BaCd2Sb2 (P-3m1): theory against experiment

Lattice constant c: calculated: r²SCAN 8.15 Å; GGA-PBE 8.141 Å; GGA-PBEsol 7.976 Å | experiment: 8.08 Å (single crystal, single-crystal X-ray diffraction)
Lattice constant a: calculated: GGA-PBE 4.867 Å; r²SCAN 4.819 Å; GGA-PBEsol 4.771 Å | experiment: 4.77 Å (single crystal, single-crystal X-ray diffraction)